How well do first-principles methods describe L10 CoPt (P4/mmm)?

Lattice constant a. Calculations give 2.674 Å with DFT-r2SCAN, 2.691 Å with DFT-PBE and 2.656 Å with DFT-PBEsol. Measurements give 2.691 Å (diffraction).

Net moment. Calculations give 1.116 μB/atom with revPBE, 1.221 μB/atom with DFT-r2SCAN, 1.164 μB/atom with rMS-RPBEl, 1.132 μB/atom with DFT-PBE, 1.195 μB/atom with SCAN+rVV10, 1.099 μB/atom with MS2, 1.076 μB/atom with PBEsol+SOC, 1.206 μB/atom with SCAN, 1.041 μB/atom with DFT (LDA), 1.087 μB/atom with optB88-vdW, 1.133 μB/atom with TM, 1.253 μB/atom with DFT-HSE06, 1.101 μB/atom with DFT-PBEsol and 1.084 μB/atom with SOGGA. In the lab it is 1.2 μB/atom.

Volume. Calculations give 13.58 Å³/atom with SevenNet-0 (machine-learned potential), 13.2 Å³/atom with optB86b-vdW, 13.57 Å³/atom with SevenNet-l3i5 (machine-learned potential), 13.03 Å³/atom with WC, 13.02 Å³/atom with OFR2, 13.49 Å³/atom with DFT-PBE, 12.92 Å³/atom with DFT-PBEsol, 13.37 Å³/atom with rSCAN, 14.17 Å³/atom with vdW-DF, 13.53 Å³/atom with MACE-MPA-0 (machine-learned potential), 14.19 Å³/atom with HSE03, 13.5 Å³/atom with MEAM (force field), 13.35 Å³/atom with DFT-r2SCAN and 12.59 Å³/atom with DFT (LDA). Experiment gives 13.34 Å³/atom (diffraction).

Lattice constant c. Calculations give 3.73 Å with DFT-r2SCAN, 3.664 Å with DFT-PBEsol and 3.726 Å with DFT-PBE. Experiment gives 3.684 Å (diffraction).